DFT results

optB88-vdW gives GaScYN₃ (C2/m, no. 12) a hole effective mass (harmonic mean over directions) of 0.440 m0. LDA predicts that nickel metavanadate (C2/m, no. 12) has a net spin moment of 0.22 μB per atom. HSE06 predicts that Ba2SmPaO6 (Fm-3m) has a highest spin magnetic moment among all atomic sites of 4.915 Bohr magnetons. PBE+U predicts that double perovskite MoNiBa₂O₆ (Fm3̄m, no. 225) has a net spin moment of 0.00 μB per atom. PET-OMat-S (machine-learned potential) predicts that magnesium scandium sulfide (Fd3̄m, no. 227) (starting from the Fd-3m phase) has a formation energy per atom of -1.79 eV atom⁻¹. PBEsol gives GeSiO₄ (Cmmm, no. 65) (uniaxial [100] strain of +0.75%) an ε(0) of 12.4. PBE predicts that a free-standing 2D crystal of GeSSe has a lowest ω_opt(Γ) (< 0 if imaginary) of 129.6 cm-1. r2SCAN predicts that MoTi (Pm3̄m, no. 221) has a crystal density of 7.594 g/cm^3, a mean nearest-neighbour distance of 2.734 Å, a cell parameter a of 3.156 Å and a shortest distance between molybdenum and a neighbouring atom of 2.734 Å. r2SCAN predicts that α-pentatantalum trisilicide ((001) plane strained biaxially by +1.6%) has a cell parameter a of 6.634 Å, a c-axis lattice parameter of 11.74 Å, a crystal density of 12.71 g/cm^3, a mean nearest-neighbour distance of 2.580 Å, a shortest Si–neighbor distance in the first coordination shell of 2.432 Å and a longest center-to-vertex distance in the Si coordination polyhedron of 2.935 Å. Experimentally, unstrained Ta5Si3 (I4/mcm) has a density of 13.06 g/cm³ (X-ray). Experimentally, unstrained Ta5Si3 (tetragonal, second form, I4/mcm) has a = 6.503, c = 11.849 Å. PBE gives cesium monoxide (R3̄m, no. 166) ((0001) plane strained biaxially by -2%) an out-of-plane strain ε⊥ for the (0001) orientation of 1.399 %. PBEsol predicts that B2 ZnEr (uniaxial [110] strain of +1%) has a crystal density of 8.911 g/cm^3, a mean nearest-neighbour distance of 3.033 Å, a shortest Er–neighbor distance in the first coordination shell of 3.033 Å, a longest center-to-vertex distance in the Er coordination polyhedron of 3.052 Å and a mean transverse strain ε_trans of -0.214 %. LDA gives ζ-Ta4C3 (R-3m) a D(E) averaged from about 0.2 eV below to about 0.2 eV above EF of 0.309 states/eV per atom. PBEsol+U gives AlNiF₅ (C2/m, no. 12) ((001) plane strained biaxially by -0.8%) a highest spin magnetic moment among all atomic sites of 1.804 Bohr magnetons, a strain-induced change in total energy of 1.344 meV atom⁻¹ and a mean in-plane stress σ∥ (positive = tensile) of -2.372 GPa. PBEsol gives Al5GaN6 (P4/mmm) (on the lattice of Al5InN6) a me* of 0.46 m0. PBE gives NbTaAl₂N₄O₂ (P1, no. 1) (uniaxial [100] strain of -2.4%) a cell volume per atom of 16.4 Å³/atom. LDA gives Li2NbOsO6 (R3) (-1.2% biaxial strain in the (0001) plane) a cell parameter a of 5.006 Å, a c-axis lattice parameter of 13.63 Å, a crystal density of 6.620 g/cm^3, a mean nearest-neighbour distance of 1.927 Å, a shortest Li–neighbor distance in the first coordination shell of 1.969 Å and a longest center-to-vertex distance in the Li coordination polyhedron of 1.975 Å. PBE+rVV10L gives TiMn3O6 (R3) (remark: doubtful: it includes the strain energy of another functional's geometry) a formation energy per atom of -2.09 eV atom⁻¹. MACE-MPA-0 (machine-learned potential) predicts that cassiterite (stannic oxide) (Imma input geometry) has an incompressibility of 174 GPa. Experiment gives SnO2 (P42/mnm) a bulk modulus of 212.3 GPa (single crystal, 298 K, ultrasonic pulse superposition). PBE predicts that NbHfC₂ (P4/mmm, no. 123) (in the TaNbC₂ lattice) has an incompressibility of 341 GPa. MACE-MPA-0 (machine-learned potential) predicts that Mo₂S₃Te (Ima2, no. 46) has a formation energy per atom of -0.48 eV atom⁻¹. HSE06 gives Ir₂Ag₃LiO₆ (C2/m, no. 12) (uniaxial [010] strain of -3%) a highest spin magnetic moment among all atomic sites of 0.703 Bohr magnetons. HSE06 gives titanium orthosilicate (P2, no. 3) (uniaxial [001] strain of -3%) a calculated electronic band gap of 5.77 eV. PBE predicts that Sr2ZrTiO6 (Fm-3m) (remark: without LO-TO splitting) has a highest optical phonon frequency at Γ of 814 cm-1. rigid-ion Morse (force field) predicts that SnGeO₄ (Cmmm, no. 65) (uniaxial [001] strain of +3%, laterally clamped) has a strain-induced change in total energy of 13.15 meV atom⁻¹ and a σ (uniaxial, tension positive) of 12.74 GPa.